intermetallic ZrIn2Al (#139), constrained to the ZrIn2Ga lattice
functional: PBEsol
calculated electronic band gap: 0.00 eV

Na4K4SOSe2 (#107)
functional: LAK
cell volume per atom: 25.2 Å^3/atom

Sr4Ca2P3At3 (C2/m)
functional: r2SCAN+D3(BJ)
remark: doubtful
m_e*: 0.47 m0

intermetallic NiPtCu8 (#83)
functional: EAM (force field)
K_0: 140 GPa

niobium cobalt silicide (NbCoSi) (#216)
functional: PBEsol
elastic tensor component C44: 114.6 GPa
ν (Hill average): 0.268
polycrystalline longitudinal sound velocity: 7.255 km/s
transverse elastic wave velocity in the polycrystal: 4.085 km/s
elastic-constant Debye temperature T_D: 555.5 K

sodium tin hydride (NaSnH) (#11)
functional: MS2
remark: doubtful: the gap is so narrow that the bands may be crossed or inverted
calculated direct band gap: 0.090 eV

wurtzite BeO, -1% [1-100] uniaxial strain
functional: LDA
calculated direct band gap: 7.702 eV
expt.: unstrained BeO (wurtzite, P63mc): band gap = 10.6 eV

tin cadmium telluride (Sn4CdTe5) (#87)
functional: PBEsol
cell volume per atom: 30.2 Å^3/atom

SrCa2LaNi (P4/mmm)
functional: HSE06
cell volume per atom: 36.9 Å^3/atom

gallium selenide (Ga2Se5) (#12)
functional: HSE06+D3(BJ)
formation energy: -0.46 eV/atom

BSeCl (#38), -1% [010] uniaxial strain
functional: HISS
calculated direct band gap: 3.309 eV

SrLaAu2P2 (P-3m1), -3.6% uniaxial strain along [11-20]
functional: WC
D(E) averaged from about 0.2 eV below to about 0.2 eV above E_F: 0.339 states/eV per atom
E(ε) − E(0): 13.07 meV/atom
longitudinal stress in uniaxial tension (+) or compression (−): -5.170 GPa

Ag2GaBS4 (I-4)
functional: PET-OMat-S (machine-learned potential)
lowest optical-branch frequency at the BZ center (negative for an imaginary mode): 34.57 cm^-1
average lattice thermal conductivity at 300 K: 0.985 W/(m K)
κ_L perpendicular to c at 300 K: 1.036 W/(m K)
κ_ph ∥ c at 300 K: 0.884 W/(m K)
average lattice thermal conductivity of the isotopically pure crystal at 300 K: 0.992 W/(m K)

beryllium mercury sulfide (BeHg3S4) (#121), ε_biax = -1% in the (001) plane
functional: HSE06
a-axis length: 5.594 angstrom
unit-cell parameter c: 11.33 angstrom
crystallographic density D_x: 6.920 g/cm³
average nearest-neighbor distance: 2.284 angstrom
distance from mercury to the closest atom in its first coordination shell: 2.547 angstrom
maximum first-shell bond length around mercury: 2.565 angstrom

Nb2Hf2CN (#65)
functional: PBEsol
cell volume per atom: 14.5 Å^3/atom

Pb2TiS3Se3 (#156), constrained to the TiSn2S3Se3 lattice
functional: r2SCAN+D3(BJ)
remark: without LO-TO splitting
highest phonon wavenumber at q = 0 (without LO–TO splitting): 315 cm^-1